- rock-salt RbCl, (001) facet, 16.7 Å thick: GGA-PBE electron affinity χ 1.30 eV [experiment: RbCl (Fm-3m): electron affinity = 0.5 eV (film, photoelectric yield with synchrotron radiation)]
- 2H-SnS2 (No. 164), Sb at the Sn position, doped at 1 in 9, biaxially strained by -1.2% in the (0001) plane: MACE-MPA-0 (machine-learned potential) (remark: doubtful: it includes the strain energy of another functional's geometry) energy of substitution 0.93 eV